crystal; space group; system; experiment; theory; computed energy band gap [eV]
orthorhombic TaAu; Pmmn; -; -; HSE06; 0.0
orthorhombic Au₂In₂B; Immm; -; -; rVV10; 0.0
tetragonal perovskite SrRuO₃; I4/mcm; -2% uniaxial deformation along [001]; unstrained SrRuO3 (Pnma): band gap 0 eV (a metal, no gap); AM05; 0.0
M-type LuTaO₄; -; -; -; PBEsol; 3.9
tetragonal Al₅As₃Sb₂; I4̄m2; -; -; LAK; 1.6
orthorhombic CsRbPdF₄; Pmmm; -; -; HSE06; 4.1
hexagonal Nb₃In; P6₃/mmc; -; Nb3In (Pm-3n): band gap 0 eV (a metal, no gap); mBEEF; 0.0
cubic AuIn₂; Fm3̄m; -; band gap 0 eV (a metal, no gap); AM05; 0.0
TaMoInC; P-6m2; -; -; HSE06; 0.0
monoclinic SrPb₂O₂I₂; C2/m; -; -; mTASK; 4.0
monoclinic Sr₂SnI₆; C2/m; -; -; HSE06; 3.0
α-Ti; P6₃/mmc; +4.5% shear, axes [112̄0] and [11̄00]; unstrained Ti (P63/mmc): band gap 0 eV (a metal, no gap); HSE06; 0.0
GaAl5P6; Pmm2; on the lattice of GaAl5As6; -; GLLB-SC; 3.0
monoclinic KRbTiF₄Cl₂; Cm; -; -; r²SCAN; 3.7
Hf2Pt2GaSb; I-42d; -; -; revPBE0; 1.9
W5Ag; Cmmm; +1% biaxial strain in the (001) plane; -; HISS; 0.0
rhombohedral Sr₃N₂; R3̄c; -; -; CAM-B3LYP; 3.8
cubic ZrRu₂Si; Fm3̄m; -2% uniaxial deformation along [001]; -; r²SCAN; 0.2
In2GaAlN4; P-42m; -3% biaxial strain in the (001) plane; -; HSE12s; 2.1
monoclinic In₂BNP₂; Cm; -2.25% uniaxial deformation along [001]; -; HSE06; 0.6
orthorhombic Zr₂FeRh; Cmmm; -; -; HSE06; 0.0
Cd4PbS4Se; R3m; on the lattice of Cd4HgS4Se; -; SG4; 1.1
orthorhombic In₃Al₂Sb₅; Imm2; -; -; HSE06; 1.0
rhombohedral ZrHgTe₂; R3̄m; using the ZrHgSe₂ cell parameters; -; HSE06; 0.0
tetragonal CaPdAl₆; P4/mmm; under biaxial strain of -2.4% in the (001) plane; -; HISS; 0.0
scheelite-type CaMoO₄; I4₁/a; -; band gap 4.5 eV (tetragonal scheelite, single crystal, optical absorption); PBEsol0+SOC; 5.6
trigonal In₂O₃; P31c; -; In2O3 (Ia-3): band gap 2.6 eV; r²SCAN; 0.3
TiRuIrSn; I-4m2; -; -; LDA (VWN); 0.0
β-Si₃N₄; -; +1.12% shear, axes [0001] and [112̄0]; unstrained Si3N4 (amorphous): band gap 5.0 eV (approximate value); PBEsol; 4.2
trigonal GaAlBAs₃; P3m1; -; -; r2SCAN0; 1.9
hexagonal diamond Si; P63/mmc; -; band gap 1.2 eV (4-layer polytype, optical transmission); GW (G₀W₀@r2SCAN); 1.0
monoclinic Au₃CuAg₂; C2/m; -; -; WC; 0.0